First-principles data

tetragonal NiAu3 (P4/mmm), biaxially strained by -3% in the (001) plane by r2SCAN → electronic density of states near the Fermi level (within about 0.2 eV) 0.593 states/eV per atom, Fermi-surface average of v_F 5.279 10⁵ m/s, energy difference ΔE with respect to the unstrained lattice 5.873 meV/atom, ⟨σ_∥⟩ (tension positive) -1.761 GPa
orthorhombic Si (Cmcm) by MS-PBEl → electronic density of states near the Fermi level (within about 0.2 eV) 0.372 states/eV per atom, Fermi-surface average of v_F 14.98 10⁵ m/s
orthorhombic Mo2Rh (Cmme) by PBEsol → V/N 15 Å³/atom
KBaI3 (Cmcm) by LDA (remark: doubtful: it includes the strain energy of another functional's geometry) → formation enthalpy -1.9 eV per atom
orthorhombic Mg2SnO4 (Pbam) by r2SCAN → static dielectric constant 10; vs experiment: Mg2SnO4 (alloy, Fd-3m): static permittivity = 7.6 (microwave cavity)
tetragonal Cs2Sr2BiAs (P4mm) by PBEsol+D3(BJ) → hole conductivity effective mass (directional harmonic mean) 0.732 m₀
hexagonal NbWIr6 (P-6m2) by HSE06 → V/N 14 Å³/atom
cubic TiV4W (F-43m) by PET-OMat-S (machine-learned potential) (remark: without LO-TO splitting) → top zone-centre optical mode 375 cm⁻¹
monoclinic YCuSe2 (C2/m) by PET-OMAD-S (machine-learned potential) → V/N 22 Å³/atom
triclinic Rb2LuGaBr5Cl (P1) by r2SCAN → computed E_g 3.8 eV
tetragonal Sc3RuAg2 (P4/mmm) by r2SCAN → formation enthalpy -0.5 eV per atom
hexagonal CaPdP (P6_3/mmc) by PET-OMat-S (machine-learned potential) → G_Hill 27.53 GPa, VRH-averaged elastic modulus E 73.81 GPa, c11 148.0 GPa, c12 102.6 GPa, c13 41.24 GPa, c33 86.50 GPa
MgRh2Al (P4/mmm) by PBEsol → c13 102.1 GPa, c33 243.8 GPa, c44 101.3 GPa, intraband plasma frequency ω_p (isotropic average) 5.981 eV, intraband plasma frequency ω_p (E ∥ ab) 6.099 eV, intraband plasma energy for polarisation parallel to the c axis 5.739 eV
Cu2GaBS4 (I-42m) by r2SCAN → V/N 16 Å³/atom
anatase (TiO2), +1.5% uniaxial deformation along [110] by DD-RSH-CAM → computed E_g 4.4 eV; vs experiment: unstrained TiO2 (anatase, I41/amd): band gap = 3.2 eV
orthorhombic Cu3Au3As2 (Fmmm) by PBEsol (remark: doubtful: the cell and its end members may not have kept one structure) → ΔE_mix vs. Pm-3m Cu3As and Pm-3m Au3As -4.191 meV/atom